Calculated properties

[PET-MAD-S 1.6 (machine-learned potential)] CuBiCl4 [No. 166]: volume = 24 Å³ per atom
[DFT-PBE] Ho6Co2Ga [No. 71]: volume = 24 Å³ per atom; vs measured: volume 23.72 Å³/atom (diffraction)
[DFT-PBE] orthorhombic PtSi: volume = 15 Å³ per atom; vs measured: volume 14.95 Å³/atom (diffraction)
[MACE-MPA-0 (machine-learned potential)] TiNb3Ru8 [No. 115]: volume = 16 Å³ per atom
[DFT-r2SCAN] Y2O3 [No. 60]: volume = 14 Å³ per atom; vs measured: Y2O3 (Ia-3): volume 14.89 Å³/atom (diffraction)
[PET-OMAD-S (machine-learned potential)] WSn3S8 [R-3m]: volume = 23 Å³ per atom
[MACE-MPA-0 (machine-learned potential)] ordered W0.75Mo0.25 [No. 166], +1% biaxial strain in the (0001) plane: volume = 16 Å³ per atom
[rVV10] ordered WSe0.5Te1.5 [No. 187], P3m1 order with 0% unlike pairs: volume = 25 Å³ per atom
[DFT-r2SCAN] Ge2Bi2STe4 [No. 8]: volume = 33 Å³ per atom
[DFT-PBEsol] CoNiSi4 [No. 166], +0.5% biaxial strain in the (10-10) plane: volume = 13 Å³ per atom
[PET-OMAD-S (machine-learned potential)] ZrNbN2 [No. 141]: volume = 11 Å³ per atom
[DFT-PBE] InAg7O4 [No. 12]: volume = 19 Å³ per atom
[DFT-PBEsol] PbCdTe2 [No. 166], +1.5% biaxial strain in the (0001) plane: volume = 30 Å³ per atom
[DFT-PBEsol] ordered Sr0.5Ca0.5RuO3 [No. 121], at 4 GPa: volume = 11 Å³ per atom
[DFT-PBEsol] CuPt-ordered In0.5Ga0.5P, at 3 GPa: volume = 22 Å³ per atom
[rev-vdW-DF2] PbGeP2 [R3m]: volume = 28 Å³ per atom